DFT results

[GGA-PBE] PbCaHf2O6 (P4/mmm): effective mass of electrons = 0.63 m₀
[DFT-LDA] ilmenite-type LiTaO3 (R-3): orientationally averaged effective hole mass (harmonic average) = 1.570 m₀
[vdW-DF-C09] WV3O8 (C2/m) (remark: doubtful: it includes the strain energy of another functional's geometry): E_f = -2.67 eV/atom
[PET-OMAD-S+D3(BJ) (machine-learned potential)] NbOCl3 (P42/mnm), at 4.5 GPa: V/N = 18.6 A^3/atom; vs experiment: NbOCl3 (P42/mnm) at ambient pressure: volume = 23.40 Å³/atom (diffraction)